DFT results

tantalum disilicide (space group Cccm, No. 66) by DFT-r2SCAN → density 9.10 g cm⁻³, energy of cohesion 6.14 eV/atom, DOS at EF 0.393 per eV per atom; vs experiment: TaSi2 (hexagonal, P6222): density 9.14 g/cm³ (theoretical density)
Li₄ON₂ (space group Imm2, No. 44) by DFT-r2SCAN → formation enthalpy -1.01 eV/atom
(100) ScV₄C₄H surface (space group I4/m, No. 87) by DFT-r2SCAN → surface energy 1.98 J/m²
β-NaFeO2-type zinc germanium nitride by DFT-r2SCAN → density 6.07 g cm⁻³, decomposition energy (negative if stable) -229 meV atom⁻¹, energy of cohesion 4.07 eV/atom
K₄Sr₂₈Sn₁₁Bi₂₈ (space group P222, No. 16) by r2SCAN+rVV10 → calculated VBM–CBM gap 0.22 eV
NiAl₈Ge (space group P4/mmm, No. 123) by DFT-r2SCAN → total magnetic moment per atom 0.00 μB/atom
Ba₃P (space group R3̄m, No. 166) by r2SCAN+rVV10 → unscreened plasma frequency along b 0.60 eV, c-axis plasma frequency 0.06 eV, largest plasma energy ħω_p along any direction 0.60 eV
Hg2Se (space group Cmcm) by r2SCAN+D4 → formation enthalpy -0.13 eV/atom
PbPTe₃ (space group R3̄, No. 148) by HSE06+D3 → V/N 31.2 A^3/atom
Sr2CaHgB4O10 (space group P-1) by DFT-r2SCAN → formation enthalpy -2.67 eV/atom
AgP2 (space group P21/c), temperature: 300 by derived from AMSET without the carriers' screening of phonons (r2SCAN's bands fitted to HSE06's, with spin-orbit coupling), and from the phonons' Boltzmann equation (r2SCAN) → figure of merit zT at 600 K and optimal hole doping, with κl scaled from its 300 K value 1.61
LaTe3 (space group Cmcm), (010) surface by DFT-r2SCAN → electron work function 5.22 eV; vs experiment: LaTe3 (Cmcm): work function 4.7 eV (film, 20 nm, (010) face, Kelvin probe force microscopy immediately after exfoliation)
BaSrPdO3 (space group Fddd) by DFT-HSE06 → calculated VBM–CBM gap 2.11 eV
AgScTe2 (space group C2/m) by DFT-HSE06 → formation enthalpy -0.98 eV/atom
Os3GaAlSi3 (space group P-1) by DFT-r2SCAN → density 10.95 g cm⁻³, decomposition energy (negative if stable) 10 meV atom⁻¹, energy of cohesion 6.05 eV/atom
HfSnO₄ (space group P2/c, No. 13) by DFT-HSE06 → calculated lowest direct bandgap 5.25 eV, calculated band-gap energy (incl. SOC) 5.21 eV